Bi31NiO32Se16 (P4mm), (001) surface | r2SCAN | E_surf 0.49 J/m^2
Ba2CoO4 (Pnma) | r2SCAN | largest atomic magnetic moment 2.90 μB | magnetization 0.00 T | energy of the lowest non-ferromagnetic order relative to the ferromagnetic state -19 meV per magnetic atom [expt.: Ba2CoO4 (monoclinic, P21/c): ordered moment 2.69 μB (single crystal, for Co, 5 K, single-crystal neutron diffraction)]
CaPb2O2Br2 (C2/m), (001) slab | r²SCAN+rVV10 | semilocal EA 3.36 eV | ionisation potential from a semi-local functional 6.11 eV
hexagonal FeSn, (10-10) slab | r2SCAN | E_surf 1.02 J/m^2
La3Ac (I4/mmm) | r2SCAN | bulk modulus B 23 GPa
NiAgSn2 (P-3m1), (01-12) slab, NSP calculation | r2SCAN | workfunction 4.45 eV
Sc2Pd2In (P4_2/mnm) | r2SCAN | bulk modulus B 108 GPa
Mg2ZnSe2S (Cmc21) | G0W0@r²SCAN (with r²SCAN's spin-orbit coupling added) | theoretical smallest direct gap from G0W0 with spin-orbit coupling 4.19 eV | theoretical difference between the direct and fundamental band gaps (G0W0+SOC) 0.00 eV
MgCd3Te4 (P-43m), Al_i defect | a hydrogen-like model (on r²SCAN+rVV10's band mass) (remark: a hydrogen-like estimate) | defect donor level below the conduction band edge 0.02 eV
Ag2TeO4 (C2/c), (112) slab | r2SCAN (remark: perhaps lowered by a distortion) | E_surf 0.66 J/m^2
MgHgZn2Se4 (I-4) | HSE06 | theoretical electronic band gap 1.92 eV
BaGa2O4 (P6322) | r²SCAN+rVV10 | cell volume per atom 15.7 Å^3/atom
Cd5TeSe4 (I-4m2) | r2SCAN | cell volume per atom 30.1 Å^3/atom
Co3Ni5 (P2/m), (012) slab | RPBE | E_ads(C) from RPBE 2.26 eV
Cs2K4Zn2O5 (C2/m) | the study of doping limits (r²SCAN, against HSE06's band edges) | p-type doping limit above the VBM 0.30 eV
zeta-Ta4C3 (R-3m) | r2SCAN | formation energy from the elements -0.71 eV per atom
K6Ti2O7 (P21/c), (100) surface | r2SCAN | E_surf 0.39 J/m^2
TaFeSi (Pnma), (210) surface, slab: large | r2SCAN | r²SCAN adsorption energy of F -1.637 eV
Zr6RuO (P-1), (213) slab | r2SCAN | E_surf 1.88 J/m^2
CoSn2 (I4/mcm) | r²SCAN+rVV10 | magnetic moment per atom 0.00 μB per atom
TaIr2Te2 (Pbam) | r²SCAN+rVV10 | cell volume per atom 21.5 Å^3/atom
Sc8ZrTi9B36 (R-3m) | r2SCAN | bulk modulus B 229 GPa
CuTa2S4 (Pmc21) | r2SCAN (remark: with most of the surface rearranged) | weighted surface energy of the Wulff shape 0.84 J/m^2 | area fraction of the dominant facet family in the Wulff shape 37 % | flatness of the Wulff polyhedron 1.77 | equilibrium crystal shape (ECS) elongation 1.13 | ECS sphericity 0.88 | E_form (5 nm NP) -0.958 eV per atom
β-Rb2C2O4 | r²SCAN+rVV10 | formation energy from the elements -1.71 eV per atom
Ca2SeS (P-4m2) | r²SCAN+rVV10 | cell volume per atom 32.7 Å^3/atom
Rb2AgLuF6 (I4/m) | HSE06 | theoretical electronic band gap 4.93 eV
CsCl-type CoBe | r2SCAN | formation energy from the elements -0.17 eV per atom
Zr4AlN2 (Cmcm) | r2SCAN | cell volume per atom 15.8 Å^3/atom
ScNi4Ge2 (P42/mnm) | r2SCAN | density 7.64 g cm⁻³ | energy above the convex hull of competing phases 24 meV atom⁻¹ | cohesive energy 4.83 eV per atom | density of states at the Fermi energy 0.89 per eV per atom
LiBi3Si2O9 (P2_1/c), (100) slab | r2SCAN | E_surf 0.48 J/m^2
TiTa24W7 (Fmmm) | r2SCAN (remark: the magnetic order is undecided) | magnetic moment per atom 0.00 μB per atom
Ba4Hf3S10 (I4/mmm) | G0W0@r²SCAN, before the exciton | theoretical G₀W₀ quasiparticle gap (excitonic effects neglected) 1.79 eV